Calculated properties

At the HSE06 level, rhombohedral Ni<sub>2</sub>GaGeO<sub>6</sub> (No. 146) shows a theoretical direct gap E<sub>g</sub>^dir of 1.80 eV.
At the HSE06 level, FrPaB2O6 (Pmn21) shows a theoretical direct gap E<sub>g</sub>^dir of 5.35 eV, a bandgap calculated with spin–orbit coupling (SOC) of 4.82 eV and a theoretical min. direct gap (incl. SOC) of 5.04 eV.
According to HSE06, triclinic C<sub>24</sub>H<sub>42</sub>As<sub>2</sub>Br<sub>2</sub>Pd (No. 2) has a theoretical direct gap E<sub>g</sub>^dir of 3.36 eV and a bandgap calculated with spin–orbit coupling (SOC) of 3.21 eV.
According to r2SCAN+rVV10, Rb3Sc2USe6 (#12) has a theoretical direct gap E<sub>g</sub>^dir of 0.15 eV.
According to HSE06, trigonal MgCd<sub>2</sub>P<sub>2</sub> (No. 164) has a theoretical direct gap E<sub>g</sub>^dir of 1.19 eV and a bandgap calculated with spin–orbit coupling (SOC) of 0.94 eV.
At the HSE06 level, SrCr3Ti4O12 (Im-3) shows a theoretical direct gap E<sub>g</sub>^dir of 1.76 eV.
According to HSE06, orthorhombic CoMoPoO<sub>6</sub> (No. 18) has a theoretical direct gap E<sub>g</sub>^dir of 3.24 eV and a bandgap calculated with spin–orbit coupling (SOC) of 2.95 eV.
According to HSE06, orthorhombic RbVO(PO<sub>4</sub>) (No. 19) has a theoretical direct gap E<sub>g</sub>^dir of 4.38 eV.
According to HSE06, hexagonal NdTmH<sub>2</sub>Br<sub>4</sub> (No. 187) (remark: 4f levels left out) has a theoretical direct gap E<sub>g</sub>^dir of 4.42 eV.
At the HSE06 level, CaNpO2Br (P21/m) shows a theoretical direct gap E<sub>g</sub>^dir of 1.68 eV.
At the HSE06 level, triclinic Rb<sub>2</sub>NaNbS<sub>4</sub> (No. 2) shows a theoretical direct gap E<sub>g</sub>^dir of 3.34 eV and a bandgap calculated with spin–orbit coupling (SOC) of 3.12 eV.
At the HSE06 level, tetragonal MnTh<sub>2</sub>N<sub>4</sub> (No. 139) shows a theoretical direct gap E<sub>g</sub>^dir of 0.79 eV and a bandgap calculated with spin–orbit coupling (SOC) of 0.56 eV.
At the HSE06 level, monoclinic BaRh<sub>4</sub>Se<sub>8</sub> (No. 12) shows a theoretical direct gap E<sub>g</sub>^dir of 1.24 eV and a bandgap calculated with spin–orbit coupling (SOC) of 0.91 eV.
According to HSE06, tetragonal PuBrF (No. 129) has a theoretical direct gap E<sub>g</sub>^dir of 0.55 eV.
According to HSE06, RbMgAsCl6 (P312) has a theoretical direct gap E<sub>g</sub>^dir of 4.54 eV, a bandgap calculated with spin–orbit coupling (SOC) of 4.40 eV and a theoretical min. direct gap (incl. SOC) of 4.42 eV.
At the HSE06 level, CaBiO3 (R3) shows a theoretical direct gap E<sub>g</sub>^dir of 3.26 eV, a bandgap calculated with spin–orbit coupling (SOC) of 3.02 eV and a theoretical min. direct gap (incl. SOC) of 3.22 eV.
According to HSE06, Nb3SeBr6Cl (P3m1) has a theoretical direct gap E<sub>g</sub>^dir of 1.56 eV and a bandgap calculated with spin–orbit coupling (SOC) of 1.56 eV.
According to HSE06, orthorhombic YAuSnSeS<sub>2</sub> (No. 63) has a theoretical direct gap E<sub>g</sub>^dir of 1.37 eV, a bandgap calculated with spin–orbit coupling (SOC) of 0.85 eV and a theoretical min. direct gap (incl. SOC) of 1.31 eV.
According to r2SCAN+U+rVV10, C14H28CoN2O12 (P-1) has a theoretical direct gap E<sub>g</sub>^dir of 3.28 eV.
At the HSE06 level, monoclinic U<sub>2</sub>Am<sub>3</sub>O<sub>10</sub> (No. 12) shows a theoretical direct gap E<sub>g</sub>^dir of 0.36 eV.
According to r2SCAN, trigonal PbMgCdF<sub>6</sub> (No. 163) has a theoretical direct gap E<sub>g</sub>^dir of 4.87 eV and a bandgap calculated with spin–orbit coupling (SOC) of 4.39 eV.
According to HSE06, Zn4In2O7 (P63/mmc) has a theoretical direct gap E<sub>g</sub>^dir of 2.27 eV and a bandgap calculated with spin–orbit coupling (SOC) of 2.26 eV.
At the HSE06 level, rhombohedral SiAs (No. 166) shows a theoretical direct gap E<sub>g</sub>^dir of 2.15 eV and a bandgap calculated with spin–orbit coupling (SOC) of 1.06 eV. Experiment gives SiAs (C2/m) a band gap of 1.45 eV (powder, diffuse reflectance).
At the HSE06 level, monoclinic Tl<sub>3</sub>Ni<sub>2</sub>PaO<sub>6</sub> (No. 12) shows a theoretical direct gap E<sub>g</sub>^dir of 1.49 eV and a bandgap calculated with spin–orbit coupling (SOC) of 1.12 eV.
At the HSE06 level, monoclinic Na<sub>3</sub>Cr<sub>2</sub>PaS<sub>6</sub> (No. 12) shows a theoretical direct gap E<sub>g</sub>^dir of 0.87 eV.
According to r2SCAN+rVV10, tetragonal RbKEu<sub>2</sub>As<sub>2</sub> (No. 99) has a theoretical direct gap E<sub>g</sub>^dir of 0.12 eV.
According to HSE06, monoclinic Ag<sub>2</sub>Cu(SeO<sub>3</sub>)<sub>2</sub> (No. 12) has a theoretical direct gap E<sub>g</sub>^dir of 2.83 eV.
At the HSE06 level, tetragonal Fr<sub>2</sub>InBr<sub>5</sub> (No. 107) shows a theoretical direct gap E<sub>g</sub>^dir of 3.68 eV, a bandgap calculated with spin–orbit coupling (SOC) of 3.59 eV and a theoretical min. direct gap (incl. SOC) of 3.59 eV.
According to HSE06, tetragonal Cs<sub>2</sub>TlAg<sub>3</sub>Cl<sub>6</sub> (No. 123) has a theoretical direct gap E<sub>g</sub>^dir of 3.25 eV, a bandgap calculated with spin–orbit coupling (SOC) of 1.98 eV and a theoretical min. direct gap (incl. SOC) of 3.24 eV.
At the r2SCAN level, Zn3MnS4 (Pmn21) shows a theoretical direct gap E<sub>g</sub>^dir of 2.65 eV.
According to HSE06, rhombohedral NaTl<sub>3</sub>VCl<sub>6</sub> (No. 166) has a theoretical direct gap E<sub>g</sub>^dir of 2.70 eV and a bandgap calculated with spin–orbit coupling (SOC) of 2.42 eV.
According to HSE06, FeGa2TeO8 (Cmmm) has a theoretical direct gap E<sub>g</sub>^dir of 0.75 eV.